Computed values

| Crystal | Space group | System | Functional | Remark | Result | experimental value |
|---|---|---|---|---|---|---|
| InAl4BP6 | P3m1 | - | HSE06 | - | calculated smallest direct gap 1.050 eV | - |
| ordered MgAuAl0.5Ga0.5 | P-4m2 | - | BEEF-vdW | - | V/N 20.9 Å3/atom | - |
| Y2RuMg | P4/mmm | - | PBEsol | - | electron-phonon resistivity at 300 K 25.2 μΩ·cm | - |
| Li3PO4 | I-42m | - | r²SCAN | - | formation energy per atom -2.57 eV/atom | Li3PO4 (phase not stated): formation enthalpy = -2095.8 kJ/mol, or -2.7152 eV/atom (298.15 K) |
| PbSbNO2 | Ima2 | - | mBEEF | doubtful: the gap is so narrow that the bands may be inverted | CBM effective mass 1.10 m0 | - |
| ZnLi3 | Pm-3m | - | r²SCAN | without LO-TO splitting | maximum zone-center phonon frequency (no LO-TO splitting) 409 cm-1 | - |
| AgZn2GaO4 | I-42m | - | SevenNet-0 (machine-learned potential) | - | formation energy per atom -1.30 eV/atom | - |
| ordered KTa0.5Nb0.5O3 | Imm2 | biaxially strained by -2% in the (010) plane | rev-vdW-DF2 | doubtful: the cell's symmetry or starting geometry may have kept it from a lower structure | calculated VBM–CBM gap 1.88 eV | unstrained KTa0.5Nb0.5O3 (alloy): band gap = 3.6 eV |
| Rb6Cl2IBr3 | C2 | - | PBEsol | - | average ε∞ 2.582; n∞ (orientational average) 1.607 | - |
| TaTe2H | R3m | - | rev-vdW-DF2 | - | calculated VBM–CBM gap 1.16 eV | - |
| Sr2RuGaO6 | Fm-3m | - | HSE06 | not the ground state | magnetic moment 0.30 μB/atom | - |
| IrPdCuGa | F-43m | biaxially strained by -2% in the (001) plane | r²SCAN | - | V/N 13.3 Å3/atom | - |
| CaScSe2 | R-3m | - | HSE06 | - | calculated VBM–CBM gap 0.00 eV | - |
| MgZnY | P-62m | - | LDA | - | formation energy per atom -0.11 eV/atom | - |
| RbPtO6I | P312 | +1.6% biaxial strain in the (11-20) plane, other dimensions held | r²SCAN | - | lowest optical-branch frequency at the BZ center (negative for an imaginary mode) 61.45 cm-1; average ε∞ 3.693; n∞ (orientational average) 1.922 | - |
| C54 TiGe2 | Fddd | - | HSE06 | - | V/N 15.7 Å3/atom | volume = 15.97 Å³/atom (diffraction) |
| Ba2LaRuO6 | R-3 | biaxially strained by +0.75% in the (0001) plane | HSE06 | not the ground state | lattice strain perpendicular to the (0001) planes -0.820 % | - |
| CoGe (cobalt monogermanide) | Pnma | biaxially strained by -2% in the (010) plane | r²SCAN | - | N(E) within ~0.2 eV of EF 0.769 states/eV per atom; E(ε) − E(0) 5.461 meV per atom; mean in-plane stress (negative in compression) -2.681 GPa | - |
| RaSrSTe | R3m | - | HSE06 | - | CBM effective mass 0.41 m0 | - |
| CaBi2ZrO6 | R3 | - | r2SCAN+D3(BJ) | - | V/N 14.8 Å3/atom | - |
| MgTi2C | R3m | - | PBEsol | - | N(E) within ~0.2 eV of EF 0.693 states/eV per atom; Fermi velocity averaged over the Fermi surface 2.698 10⁵ m/s; Voigt–Reuss–Hill shear modulus 35.61 GPa; Young's modulus (Voigt–Reuss–Hill average) 95.64 GPa; elastic constant C11 229.5 GPa; elastic constant C12 77.70 GPa | - |
| Mo4IrRh3 | I4/mmm | - | PET-OMAD-S (machine-learned potential) | - | V/N 14.3 Å3/atom | - |
| NiCu2Sn2 | P-6m2 | - | PBEsol | - | lowest optical-branch frequency at the BZ center (negative for an imaginary mode) 87.23 cm-1 | - |
| TiMoCu | P4/nmm | - | EAM (force field) | without LO-TO splitting | maximum zone-center phonon frequency (no LO-TO splitting) 261 cm-1 | - |